Simulation summary

## TiPt2CoGe2 (P-6m2), at 9 GPa
r2SCAN meta-GGA results
net magnetization: 0.34 Bohr magnetons per atom

## CrCu2Se4 (#39)
DFT-LDA results
density of electronic states g(E) within roughly 0.4 eV on either side of the Fermi level: 0.593 states/eV per atom
spin polarization around the Fermi energy: 23.94 %
largest on-site spin moment: 1.274 μ_B

## Pd2SrAsP3 (#44)
DFT (PBEsol) results
average volume per atom: 19.8 Å³ per atom

## VTi3S3Se5 (#156)
rev-vdW-DF2 results
average volume per atom: 20.2 Å³ per atom

## Ga2Ru2Sr (#139)
DFT (PBEsol) results
average volume per atom: 18.6 Å³ per atom

## KNaNb2S6 (Cm)
HSE06 hybrid DFT results
calculated energy band gap: 0.34 eV

## AgTa3 (#65), at 8 GPa
r2SCAN meta-GGA results
density of electronic states g(E) within roughly 0.2 eV on either side of the Fermi level: 0.750 states/eV per atom
⟨v_F⟩: 4.269 10⁵ m/s

## Ti4MgN5 (#71)
HISS results
average volume per atom: 9.3 Å³ per atom

## Bi2CaSr2 (#36)
HSE06 hybrid DFT results
calculated energy band gap: 0.76 eV

## GaMo2C MAX phase (#194), -1.6% strain applied along the [0001] axis
r2SCAN meta-GGA results
average volume per atom: 13.3 Å³ per atom

## BiCo2SbO6 (#148)
r2SCAN meta-GGA results
density of electronic states g(E) within roughly 0.2 eV on either side of the Fermi level: 0.680 states/eV per atom
spin polarization around the Fermi energy: -100 %
largest on-site spin moment: 2.641 μ_B

## NiCoIr5Fe3 (#6)
DFT (PBEsol) results
crystal density: 16.71 g/cc
avg. NN distance r_NN: 2.558 Å
unit cell dimension a: 5.897 Å
unit-cell parameter b: 3.554 Å
length of lattice vector c: 5.908 Å
conventional-cell β: 90.11 °

## SrHOCl (C2/m)
SevenNet-l3i5 (machine-learned potential) results
Voigt–Reuss–Hill shear modulus: 10.06 GPa
VRH-averaged elastic modulus E: 26.94 GPa
polycrystalline Poisson's ratio ν (Hill average): 0.339
polycrystalline longitudinal sound velocity: 3.731 km/s
polycrystalline shear wave velocity: 1.843 km/s
Debye temperature Θ_D from the average sound velocity: 228.4 K

## SnInAl2Cu2Sc2 (#65)
DFT (PBEsol) results
Debye temperature Θ_D from the average sound velocity: 396.8 K

## Fe3Pt2PdNi6 (Pmm2), at 5 GPa
r2SCAN-L results
density of electronic states g(E) within roughly 0.4 eV on either side of the Fermi level: 0.812 states/eV per atom
spin polarization around the Fermi energy: -61.45 %
largest on-site spin moment: 3.070 μ_B

## C2CdN2Se2 (#14)
PET-MAD-S 1.6+D3(BJ) (machine-learned potential) results
maximum zone-centre phonon frequency ω_max of the modelled cell: 2159 cm⁻¹

## Hf9Pd11 (I4/m), at 4 GPa
PET-OMat-S (machine-learned potential) results
average volume per atom: 17.7 Å³ per atom

## SnCaO2 (#59)
HSE06+BSE results
optical transition energy (median): 1.109 eV

## CdSn5Te6 (#12), +2% strain applied along the [010] axis
SG4 results
average volume per atom: 30.1 Å³ per atom

## Zn3SeTe2 (#15)
vdW-DF2 results
remark: doubtful: it includes the strain energy of another functional's geometry
E_f: -0.19 eV/atom

## NiFeMo6Nb8 (#69)
PET-MAD-S 1.6 (machine-learned potential) results
average volume per atom: 16.2 Å³ per atom

## NiPt2PdGe2 (#156), at 1.5 GPa
DFT-LDA results
density of electronic states g(E) within roughly 0.2 eV on either side of the Fermi level: 0.386 states/eV per atom

## Cd2HgS2Se (#160), fixed HgZn2S2Se cell
HSE06 hybrid DFT results
calculated lowest direct band-gap energy E_dir: 1.229 eV

## Sn3GeO (#63)
r2SCAN meta-GGA results
crystal density: 6.981 g/cc
avg. NN distance r_NN: 2.560 Å
unit cell dimension a: 3.944 Å
unit-cell parameter b: 11.85 Å
length of lattice vector c: 9.057 Å
average nearest-neighbor distance at the 2-coordinate Sn site: 2.549 Å

## α-N (#205)
HSE06+D3 results
remark: doubtful: the pseudopotential, basis or grid may have caused an error
calculated energy band gap: 9.58 eV
experimental value: N2 (Pa-3): optical gap 8.5 eV (film, 6 K, VUV absorption)

## MgHgZn2Se2S2 (Cm)
HSE06 hybrid DFT results
calculated lowest direct band-gap energy E_dir: 1.920 eV
Voigt–Reuss–Hill shear modulus: 22.65 GPa
VRH-averaged elastic modulus E: 60.28 GPa
polycrystalline Poisson's ratio ν (Hill average): 0.330
polycrystalline longitudinal sound velocity: 4.203 km/s
polycrystalline shear wave velocity: 2.116 km/s

## LuYN2 (#164), (0001)-plane biaxial strain: +2.4%
HSE06 hybrid DFT results
calculated lowest direct band-gap energy E_dir: 1.625 eV
elastic strain energy: 20.48 meV per atom
average in-plane stress (tensile positive): 9.171 GPa

## bismuthinite (Bi2S3) (Pnma)
r2SCAN+D3(BJ) results
unit cell dimension a: 11.35 Å
unit-cell parameter b: 3.981 Å
length of lattice vector c: 11.07 Å
crystal density: 6.824 g/cc
avg. NN distance r_NN: 2.654 Å
shortest bond length from Bi to its first coordination sphere: 2.607 Å
experimental value: a = 11.322 Å (powder X-ray diffraction, on the paper's own axes), density 6.8081 g/cm³ (bismuthinite, stibnite type, 299 K, X-ray diffraction)

## GaInAg2S4 (#121)
GW (G0W0 from r2SCAN) results
calculated lowest direct band-gap energy E_dir: 1.473 eV

## MoTi3Si4 (#47), (001)-plane biaxial strain: -1.5%
HSE06 hybrid DFT results
density of electronic states g(E) within roughly 0.2 eV on either side of the Fermi level: 0.359 states/eV per atom

## VCr2InB4 (Pmmm)
DFT (PBEsol) results
remark: without LO-TO splitting
highest phonon wavenumber at q = 0 (without LO–TO splitting): 918 cm⁻¹

## Pb2FeC6P6 (#147)
rVV10 results
remark: doubtful
hole effective mass (harmonic mean over directions): 0.756 m0